[DFT-PBEsol] TiO2-II [Pbcn]: computed band gap = 2.62 eV [experiment: TiO2 (Pbcn): band gap 3.18 eV (powder, nanostructure, valence-loss EELS and UV-VIS diffuse reflectance)]
[DFT (LDA)] VTi₂CN₂ [Immm, #71]: computed band gap = 0.00 eV